First-principles data

Compound; Symmetry; Case; Functional; Remark; Result; experiment
chalcopyrite silver gallium telluride; -; shear strain of +2.4% between the [100] and [001] directions; DD-RSH-CAM; -; calculated E_g (direct) 1.327 eV; unstrained AgGaTe2 (I-42d): band gap = 1.32 eV
NiAgCu3; Imm2; (001) plane strained biaxially by -1.5%; MS1; -; calculated band gap 0.00 eV; -
GaPOS3; P1; -1.2% axial strain in the [001] direction; DFT-r2SCAN; -; "lowest ω_opt(Γ) (< 0 if imaginary) 95.95 cm⁻¹; average high-frequency dielectric constant 4.444; n_∞ (orientational average) 2.108"; -
Hf2CuB2; Cmmm; -; PET-OMAD-S (machine-learned potential); -; heat of formation -0.68 eV/atom; -
K4SSe; R-3m; -; DFT-r2SCAN; -; average electron effective mass 0.36 m₀; -
Sr4TiSnO8; C2/m; -; SG4; doubtful: it includes the strain energy of another functional's geometry; mixing energy relative to Sr2SnO4 and Sr2TiO4 in the Cmce structure 6.605 meV per atom; -
Sc4PAsBiSb; P2/m; -; PET-OMat-S (machine-learned potential); -; heat of formation -1.09 eV/atom; -
LiLa2AuO2Se2; P-4m2; -; DFT (LDA); doubtful; "average high-frequency dielectric constant 7.988; n_∞ (orientational average) 2.826"; -